Calculated properties

PBEsol run on MgCr5Se8 [I-4m2], Cl substituting for Se (next to 4 Cr), 1 in 16 finished: DOS within ~0.4 eV of E_F = 0.286 states/eV per atom, spin polarisation of the electronic states near the Fermi level = 96.92 %, total spin magnetic moment of the cell = 33 μB, largest local spin magnetic moment μ_spin = 3.697 μB
LDA run on Co₅Ga₃Sn₂ [P2₁/m, No. 11] finished: DOS within ~0.4 eV of E_F = 1.108 states/eV per atom
PBEsol run on AsBi₂TeY₄ [P2/m, No. 10] finished: calculated band gap E_g = 0.00 eV
r2SCAN run on RbMoCl6 [R-3m] finished: lattice constant a = 9.523 Å, unit cell dimension c = 8.603 Å, mass per unit volume = 2.906 g cm⁻³, average nearest-neighbor distance = 2.483 Å, mean bond length at the Mo site for 6-fold coordination = 2.335 Å
HSEsol run on Al₃AsN₂ [P6₃mc, No. 186] finished: DOS within ~0.4 eV of E_F = 0.067 states/eV per atom
LDA run on MgS₄Zn₃ [Cm, No. 8], gallium-for-zinc substitution (site 1 of 3), 1 of 12 replaced finished: calculated widest gap in the density of states around E_F = 1.576 eV, calculated ε(lowest unoccupied) − ε(highest occupied) = 0.000 eV; vs experiment: Zn0.75Mg0.25S (alloy, P63mc): band gap = 3.95 eV (film, 300 K, optical transmission)
DD-r²SCANH run on AuCs₅O₂Se [P4/mmm, No. 123], neutral gold antisite on the selenium site, simulation box of 36 atoms finished: calculated widest gap in the density of states around E_F = 2.162 eV, total spin magnetic moment of the cell = 1 μB, largest local spin magnetic moment μ_spin = 0.008 μB
BEEF-vdW run on Cu₂LiP₂Yb [P3̄m1, No. 164], neutral ytterbium vacancy, simulation box of 24 atoms finished: DOS within ~0.4 eV of E_F = 0.307 states/eV per atom